formula, space group, case, method, average volume per atom [Å3/atom], expt.
hexagonal Ge2Sb2Te5, P-3m1, -, rev-vdW-DF2, 30.1, -
Ti2SrCaO6, #38, -, SevenNet-l3i5 (machine-learned potential), 12.2, -
Nb4AsP3, #5, +0.8% (001) biaxial strain, SevenNet-0 (machine-learned potential), 16.9, -
B2 FeCo, -, -, PBE, 11.5, volume = 11.66 Å³/atom (diffraction)
Ag2BiAsO6, R3, -, LDA, 12.7, -
ZrSiO4, #216, -, PBEsol, 23.3, ZrSiO4 (I41/amd): volume = 10.95 Å³/atom (diffraction)
SnO2, #227, -, PET-OMat-S (machine-learned potential), 15.5, SnO2 (P42/mnm): volume = 11.97 Å³/atom (diffraction)
Ni2PtFe, #47, -0.8% (001) biaxial strain, MACE-MPA-0 (machine-learned potential), 12.4, -
Al4Te2SeS, P3m1, +3% biaxial strain in the (0001) plane, r²SCAN+D4, 28.5, -
CrHf2N3, #12, atomic ordering with Immm symmetry, PBEsol, 10.5, -
MgZnO2, P3m1, at 16 GPa, PET-OMAD-S (machine-learned potential), 10.2, -
VHf3S8, #164, -, rVV10, 21.6, -
Ag2Se, Fm-3m, -, r2SCAN, 21.7, Ag2Se (P212121): volume = 19.80 Å³/atom (diffraction)
Al2SbP, #187, -, PBE+D3(BJ), 24.1, -
PdLiSi2, #63, -, PBE, 16.3, -
AlInScN3, #8, -2.4% (001) biaxial strain, PBEsol, 10.6, -